DFT results

crystal & space group & system & method & remark & result & experiment \\
\hline
Sc$_{2}$InF$_{7}$ & Cmmm, No. 65 & neutral F monovacancy (V$_{\mathrm{F}}$) (site 1 of 3), 30-atom cell, from the pure elements & r²SCAN & - & energy of formation 6.5 eV & - \\
Ti$_{2}$NiAl$_{3}$ & - & (10$\bar{1}$0) surface slab, about 9 Å thick (on the ordered crystal's own axes) & HSE06 & - & calculated energy gap 0.0 eV & - \\
Pd4AuIn & C2/m & (100) surface, 12.6 Å film & r2SCAN+SOC & - & density of states within about 0.2 eV of the Fermi energy 0.462 states/eV per atom & - \\
Sc$_{6}$As$_{3}$SeS$_{2}$ & C2/m, No. 12 & neutral Sc monovacancy (V$_{\mathrm{Sc}}$) (next to 3 As, 2 S and 1 Se), 36-atom cell & r²SCAN & - & average outward movement of the atoms coordinating the defect site 0.015 Å; maximum displacement of a host atom from its unrelaxed position 0.094 Å & - \\
Sr$_{2}$Cu$_{3}$InSn$_{4}$ & C222, No. 21 & Ca-on-Sr substitution (Ca$_{\mathrm{Sr}}$), 1 in 6 & HSE06 & - & substitution energy E$_{sub}$ 0.3 eV & - \\
NiCuSn$_{2}$ & P$\bar{3}$m1, No. 164 & Al-on-Sn substitution (Al$_{\mathrm{Sn}}$), 1 in 18 & r2SCAN+SOC & - & density of states within about 0.4 eV of the Fermi energy 0.388 states/eV per atom & - \\
BaPdS2 & Cmcm & - & AM05 & - & volume per atom 25 A^3/atom & - \\
Heusler TiCu$_{2}$Al & - & Ta-on-Cu substitution (Ta$_{\mathrm{Cu}}$), 1 in 16 & r2SCAN+D3(BJ) & - & density of states within about 0.4 eV of the Fermi energy 0.445 states/eV per atom & - \\
Ag$_{2}$HgSiSTe$_{3}$ & Cm, No. 8 & - & r²SCAN & - & volume per atom 29 A^3/atom & - \\
(010)-oriented LaO$_{2}$ surface & Amm2, No. 38 & 7.4 Å film & HISS & - & ionization potential 5.4 eV & - \\
2H-niobium ditelluride & P6$_{3}$/mmc, No. 194 & 2D slab, 1 layer & r2SCAN+D3(BJ) & - & vacuum work function 5.1 eV & - \\
NiSn$_{2}$ & Fm$\bar{3}$m, No. 225 & - & r²SCAN & doubtful: the k-mesh, or the interpolation on it, may be too coarse & bulk modulus K 92 GPa & - \\
(110)-oriented TaIr surface & P4/mmm, No. 123 & 8.1 Å film & LDA & - & surface energy per unit area 3.8 J/m² & - \\
Sr3SSe2 & Immm & (010) surface, 6.1 Å film & BLYP & doubtful: it includes the strain energy of another functional's geometry & surface energy per unit area 0.2 J/m² & - \\
Cu$_{2}$MoO$_{5}$ & C2/m, No. 12 & - & r²SCAN & - & maximum local spin moment 0.681 μB & - \\
Pt3NiAl4 & P4/mmm & neutral Pt vacancy (8-fold site), 32-atom cell, from the pure elements & HSE06 & doubtful: it includes the strain energy of another functional's geometry & energy of formation 1.6 eV & - \\
Co$_{3}$NiP$_{4}$ & Pm, No. 6 & neutral Ni monovacancy (V$_{\mathrm{Ni}}$), 32-atom cell & HSE06 & - & density of states within about 0.4 eV of the Fermi energy 0.314 states/eV per atom & - \\
RhCu5 & Cmmm & (100) surface, 5.5 Å film & r2SCAN+SOC & - & calculated energy gap 0.0 eV & - \\
ZnAlAsSe & R3m, No. 160 & - & LAK & - & hole effective mass (harmonic mean over directions) 0.312 m_0 & - \\
MoRu2Si & P4/mmm & - & PBEsol & - & lowest q = 0 optical phonon frequency ν$_{opt}$ (minus sign if imaginary) 141.4 cm-1 & - \\
Sc3Co2Zn3 & P-62m & neutral Zn interstitial, 24-atom cell & r2SCAN+rVV10 & - & density of states within about 0.4 eV of the Fermi energy 0.714 states/eV per atom & - \\
FeSi$_{4}$P$_{4}$ & P1, No. 1 & - & LDA & - & calculated maximum bandgap in the neighbourhood of the Fermi energy 0.901 eV; calculated HOMO-LUMO energy gap ΔE$_{HL}$ 0.901 eV & band gap = 1.18 eV (powder, diffuse reflectance) \\
Rh$_{3}$Sn & Pm$\bar{3}$m, No. 221 & Zn-on-Sn substitution (Zn$_{\mathrm{Sn}}$), 11.1% Zn & r2SCAN+SOC & - & density of states within about 0.4 eV of the Fermi energy 0.995 states/eV per atom & - \\
Mn$_{2}$FePdNi$_{8}$ & Amm2, No. 38 & neutral Ni monovacancy (V$_{\mathrm{Ni}}$) (site 3 of 5), 24-atom cell, from the pure elements & MACE-MPA-0 (machine-learned potential) & - & energy of formation 1.8 eV & - \\
Hf3Zr2CN4 & I4/mmm & - & PBEsol & - & lowest q = 0 optical phonon frequency ν$_{opt}$ (minus sign if imaginary) 91.61 cm-1 & - \\
KNa$_{2}$VO$_{4}$ & - & (100) surface slab, about 14 Å thick (on the ordered crystal's own axes) & PBEsol & - & ionization potential 6.1 eV & - \\
(010)-oriented LaRh$_{2}$Zn$_{5}$ surface & Immm, No. 71 & 3.7 Å film & HSE06 & doubtful: it includes the strain energy of another functional's geometry & surface energy per unit area 1.0 J/m² & - \\
(100)-oriented ordered Mg$_{0.5}$Zn$_{0.5}$O surface & P4/nmm, No. 129 & 7.5 Å film & HSE06 & - & surface energy per unit area 2.0 J/m² & - \\
BaIrZnIn & R3m, No. 160 & Cd-on-Zn substitution (Cd$_{\mathrm{Zn}}$), 1 in 8 & SevenNet-0 (machine-learned potential) & - & substitution energy E$_{sub}$ 0.2 eV & - \\
Ti3GaC & Cmcm & - & r2SCAN+D3(BJ)-ATM & - & ΔH$_{f}$ -0.8 eV atom⁻¹ & - \\
Sc3Pt2Ag3 & P-62m & (10-10) surface, 18.8 Å film & SG4 & - & calculated energy gap 0.0 eV & - \\
(100)-oriented ordered CuIn$_{0.5}$Al$_{0.5}$SSe surface & C2, No. 5 & 8.3 Å film & HSE06 & - & ionization potential 5.4 eV & - \\